First-principles data

Compound, Space group, System, Method, Remark, Result, observed
Al4TaN5, P3m1, -, r²SCAN, -, theoretical density 5.67 g/cc; energy relative to the most stable decomposition products 144 meV atom⁻¹; cohesive energy of the solid 6.06 eV atom⁻¹, -
Tb2GaAlO6, P21/c, -, HSE06, -, E_f -3.1 eV atom⁻¹, -
IrPd21Ge8Te6, Cm, -, r²SCAN, -, E_f -0.4 eV atom⁻¹, -
Li2SnF6, P-31m, -, HSE06, -, theoretical E_g^dir 7.72 eV, -
Sn2Nb2O7, Cc, -, SCAN, -, theoretical E_g^dir 1.28 eV; theoretical electronic band gap E_g with SOC included 1.20 eV, "Sn2Nb2O7 (pyrochlore, cubic, Fd-3m): band gap 2.22 eV (powder, UV-vis diffuse reflectance)"
Li2(NH3)2Te, C2/m, (001)-oriented surface, r2SCAN+rVV10, -, semilocal ionization energy 2.93 eV; χ (semilocal DFT) 0.30 eV, -
Cu3O2(O2), P-1, -, r2SCAN+U+rVV10, -, volume per atom 10 A^3/atom, -
CuMgBeAlS4, Pc, -, r²SCAN, -, E_ST (hole) 0.04 eV; energy of the self-trapped hole level above the valence band maximum 0.17 eV, -
Na2CdSnSe4, I-4, -, r2SCAN+rVV10, -, E_f -0.9 eV atom⁻¹, -
ScSe (scandium monoselenide), P63/mmc, -, r²SCAN, -, total magnetic moment per atom 0.0 μB/atom, -
La7C36O6, P-31m, -, r2SCAN+rVV10, -, total magnetic moment per atom 0.0 μB/atom, -
Al4Mo2O9, P-3c1, -, HSE06, -, largest local moment 1.26 Bohr magnetons; saturation magnetization 0.00 T, -
ScAlF6, R-3, -, HSE06, -, theoretical E_g^dir 9.41 eV, -
LaYSc2O6, Pmc21, -, r²SCAN, -, E_ST (hole) 0.49 eV; energy of the self-trapped hole level above the valence band maximum 1.85 eV, -
zinc-blende GeSi, F-43m, -, r²SCAN, -, bulk modulus B_0 84 GPa, -
SbSe2, C2/m, -, r2SCAN+rVV10, -, theoretical density 5.80 g/cc; energy relative to the most stable decomposition products 17 meV atom⁻¹; cohesive energy of the solid 2.96 eV atom⁻¹, -
Ba4Ta2S9, C2/c, -, r²SCAN, -, bulk modulus B_0 42 GPa, -
Sr3CuO2(O2)2, P21/c, (100)-oriented surface, r2SCAN+U+rVV10, -, surface energy γ 0.6 J/m², -
kyawthuite (BiSbO4), C2/c, -, r²SCAN, -, total magnetic moment per atom 0.0 μB/atom, -
Na3BaMo4O12, Im-3, (100)-oriented surface, r²SCAN, -, surface energy γ 1.1 J/m², -
TiMo3C4, R3m, (10-11) surface, r²SCAN, -, surface energy γ 3.4 J/m², -
Ir3Sn4I2, P-3m1, -, r²SCAN, -, E_f -0.2 eV atom⁻¹, -
RbCaReO5, Cmcm, -, HSE06, -, theoretical E_g 3.3 eV, -
TiTa6V12WS38, P-3, (0001)-oriented surface, r²SCAN, -, "E_ad (intact CH4, r2SCAN) -0.47 eV", -
CsSr3Nb4O13, P4/mmm, -, r²SCAN, -, volume per atom 15 A^3/atom, -
Lu2OF4, P42/m, -, "an estimate of Ce³⁺'s light (r2SCAN+U ΔSCF and a learned potential's force constants, scaled to measurement)", in a strongly distorted host, estimated Ce³⁺ 5d→4f emission energy 3.66 eV, -
KNaBiS2, P-1, -, r2SCAN+rVV10, -, bulk modulus B_0 19 GPa, -
NiMo2O7, P-1, -, HSE06, -, theoretical E_g 3.6 eV, -
Ca3SnO3Te, Pmn21, -, r²SCAN, -, total magnetic moment per atom 0.0 μB/atom, -
MgGeP2 (magnesium germanium phosphide), P41212, -, r²SCAN, -, theoretical density 2.86 g/cc; energy relative to the most stable decomposition products 75 meV atom⁻¹; cohesive energy of the solid 3.42 eV atom⁻¹, "MgGeP2 (sphalerite, F-43m): density 2.92 g/cm³ (298 K, X-ray)"
TcGa31Sn8Sb16Te7I, Cm, (010)-oriented surface, r2SCAN+rVV10, -, surface energy γ 0.6 J/m², -
HgCdZn(SH)S2Cl, P-1, (001)-oriented surface, r2SCAN+rVV10, about 1.2 eV less on a face of like energy, χ (semilocal DFT) 5.35 eV; semilocal ionization energy 7.15 eV, -